Calculated properties

formula & space group & theory & result & lab value \\
\hline
MnUSe3 & Cmcm & r2SCAN & occupied Se 4p band centre relative to the VBM -2.91 eV & - \\
RbCuAsCl₆ & C2 & r2SCAN+U+rVV10 & average volume of rubidium atoms by Bader partitioning 28.9 Å^3; average volume of copper atoms by Bader partitioning 10.9 Å^3; average volume of arsenic atoms by Bader partitioning 14.4 Å^3; average volume of chlorine atoms by Bader partitioning 31.4 Å^3 & - \\
BaNi₂N₄ & Cmmm & HSE06 & calculated band gap 0.00 eV & - \\
Rb₃NaAg₂H₆ & P3̄m1 & r2SCAN shifted to the HSE06 gap & RI (long-wavelength limit) 1.77; ε_inf 3.12; real part of the complex refractive index at 589 nm 1.84; long-wavelength refractive-index anisotropy 0.040; optical anisotropy Δn (589 nm) 0.050; Abbe number V_d 13 & - \\
LiBaScTe₃ & Cmcm & r2SCAN+rVV10 shifted to the HSE06 gap & calculated offset of the absorption onset above the band gap 0.55 eV; energy at which direct absorption first reaches 10 per micrometre 2.41 eV; α_dir(589 nm) 4.7 per μm; photovoltaic efficiency limit of a 0.5 μm film from direct optical transitions 17.7 % & - \\
layered double perovskite La₂CuSnO₆ & - & r2SCAN+U & Sn 5s orbital occupancy per atom 0.6; occupied Sn 5s band centre relative to the VBM -6.67 eV; Sn 5p orbital occupancy per atom 0.9; occupied Sn 5p band centre relative to the VBM -4.04 eV; O 2p orbital occupancy per atom 4.9; occupied O 2p band centre relative to the VBM -2.31 eV & - \\
K₂GeO₂ & P1̄ & r2SCAN shifted to the HSE06 gap & calculated offset of the absorption onset above the band gap 0.62 eV; energy at which direct absorption first reaches 10 per micrometre 3.63 eV; α_dir(589 nm) 0.00 per μm; photovoltaic efficiency limit of a 0.5 μm film from direct optical transitions 2.6 % & - \\
C₁₄H₁₈Cl₂HgN₂ & P4̄b2 & r2SCAN+rVV10 & n-type DOS effective mass 1.6 m₀; N_C (300 K) 5.1e+19 per cm³; energy separation to the next conduction band 0.06 eV; valence-band hole effective mass 4.5 m₀; hole DOS effective mass 3.6 m₀; valence-band effective DOS at 300 K 1.7e+20 per cm³ & - \\
Tl₆HgBr₈ & R3̄ & r2SCAN+rVV10 shifted to the HSE06 gap & RI (long-wavelength limit) 2.23; ε_inf 4.96; real part of the complex refractive index at 589 nm 2.37; long-wavelength refractive-index anisotropy 0.008; optical anisotropy Δn (589 nm) 0.031; Abbe number V_d 9.6 & - \\
Tl₄AcNp₃O₁₂ & C2/m & r2SCAN+U & Ac 5f orbital occupancy per atom 0.5; occupied Ac 5f band centre relative to the VBM -3.25 eV; Np 6d orbital occupancy per atom 1.7; occupied Np 6d band centre relative to the VBM -4.01 eV; Np 5f orbital occupancy per atom 3.6; occupied Np 5f band centre relative to the VBM -1.87 eV & - \\
NaAgMnI₄ & I4̄ & r2SCAN+U+rVV10 & cell volume per atom 38.4 Å^3/atom & - \\
RbRhIO₆ & P312 & HSE06 & size of the largest magnetic moment inside any rhodium atomic sphere 0.53 μB; size of the largest magnetic moment inside any oxygen atomic sphere 0.13 μB & - \\
CrRu₃Ir₁₂ & P4/mmm & HSE06 & calculated band gap 0.00 eV & - \\
La₂Ag₃AuGa₄ & P4̄m2 & r2SCAN & average volume of lanthanum atoms by Bader partitioning 23.2 Å^3; average volume of silver atoms by Bader partitioning 22.2 Å^3; average volume of gold atoms by Bader partitioning 25.1 Å^3; average volume of gallium atoms by Bader partitioning 18.2 Å^3 & - \\
γ-Ag₅Cd₈ & - & r2SCAN & cell volume per atom 19.3 Å^3/atom & volume = 19.00 Å³/atom (diffraction) \\
PaHSeBr & R3m & r2SCAN+rVV10 & ⟨q_Bader⟩(Pa) 2.11 e; ⟨q_Bader⟩(H) -0.57 e; ⟨q_Bader⟩(Se) -0.94 e; ⟨q_Bader⟩(Br) -0.60 e & - \\
Zr₃NiAl₃Ge₂ & P6̄2m & r2SCAN & zz component of the Ge electric-field-gradient tensor in its principal axis system -5.63 ×10²¹ V/m²; (V_xx − V_yy)/V_zz at the Ge site 0.00; magnitude of C_Q(Ge) 26.7 MHz; maximum germanium nuclear quadrupole resonance (NQR) frequency 4.45 MHz & - \\
KMgAs & P4/nmm & r2SCAN+rVV10 & pressure derivative of the band gap 144 meV/GPa; calculated band gap volume deformation potential -4.57 eV; calculated direct band gap deformation potential ∂E_g,dir/∂ln V -4.86 eV; bulk modulus B 31.7 GPa & - \\
SrLa₂Ir & R3̄m & r2SCAN & worst-axis resistivity scaling figure of merit ρ_0 × λ 28.5 ×10⁻¹⁶ Ω m²; degree of spin polarization of the current 17 % & - \\
Rb₂LiRuCl₆ & P3̄m1 & r2SCAN+rVV10 & energy above the convex hull 0.0 meV atom⁻¹; atomization energy per atom 3.52 eV atom⁻¹; ρ_calc 3.34 g cm⁻³ & - \\
LiSmSn & P6₃mc & r2SCAN & electronic density of states N(E_F) with SO coupling 0.17 per eV per atom & - \\
Na₃Pb₂USe₆ & C2/m & r2SCAN+rVV10 & electron effective mass at 11° from the normal to the bc plane 8.3 m₀; b-axis electron effective mass 12 m₀; m_e* (11° from [001]) 12 m₀ & - \\
C11H10N2O3S & P-1 & r2SCAN+rVV10 & E(VB) − E(VB−1) 0.17 eV & - \\
BaNiIn6 & P4/mmm & r2SCAN & unscreened plasma energy of the conduction electrons 4.81 eV; smallest eigenvalue of the unscreened plasma frequency tensor 3.56 eV; lowest plasmon excitation energy 11.27 eV; solar-weighted absorptance of an optically thick sample 37 %; T_vis of a 10 nm film 16 %; hyperbolic bandwidth 0.00 eV & - \\
LaZrNi₂Ge₂ & P3̄m1 & r2SCAN & cell volume per atom 18.4 Å^3/atom & - \\
ScGa₂MoO₆ & C2/c & r2SCAN+U & pressure derivative of the band gap 13.2 meV/GPa; calculated band gap volume deformation potential -2.23 eV; calculated direct band gap deformation potential ∂E_g,dir/∂ln V -1.44 eV; normalized volume derivative of the magnetic moment, (V/M)(dM/dV) 0.10; bulk modulus B 169 GPa & - \\
MgZnO₂ & P3m1 & r2SCAN & m_e* (∥ ab) 0.30 m₀; electron effective mass along c 0.28 m₀ & - \\
CaTe & P6₃/mmc & r2SCAN+rVV10 & zz component of the Ca electric-field-gradient tensor in its principal axis system -0.60 ×10²¹ V/m²; (V_xx − V_yy)/V_zz at the Ca site 0.00; magnitude of C_Q(Ca) 0.592 MHz; maximum calcium nuclear quadrupole resonance (NQR) frequency 0.127 MHz; zz component of the Te electric-field-gradient tensor in its principal axis system 3.01 ×10²¹ V/m²; (V_xx − V_yy)/V_zz at the Te site 0.00 & - \\
Ni₄ZnB & Immm & r2SCAN & absorptive part of the interband relative permittivity at 0.5 eV 121; absorptive part of the interband relative permittivity at 0.75 eV 72; absorptive part of the interband relative permittivity at 1 eV 51; absorptive part of the interband relative permittivity at 1.25 eV 36; absorptive part of the interband relative permittivity at 1.5 eV 25; absorptive part of the interband relative permittivity at 2 eV 15 & - \\
Mg₂Au₈Sn & Immm & r2SCAN & zz component of the Mg electric-field-gradient tensor in its principal axis system -1.24 ×10²¹ V/m²; (V_xx − V_yy)/V_zz at the Mg site 0.30; magnitude of C_Q(Mg) 5.96 MHz; maximum magnesium nuclear quadrupole resonance (NQR) frequency 1.76 MHz; zz component of the Sn electric-field-gradient tensor in its principal axis system 16.2 ×10²¹ V/m²; (V_xx − V_yy)/V_zz at the Sn site 0.31 & - \\
Au₆Zn₁₂Sn & R3̄m & r2SCAN & worst-axis resistivity scaling figure of merit ρ_0 × λ 17.1 ×10⁻¹⁶ Ω m² & - \\
GeSb₄Se₇ & P3̄m1 & r2SCAN+rVV10 & E(VB) − E(VB−1) 0.33 eV & - \\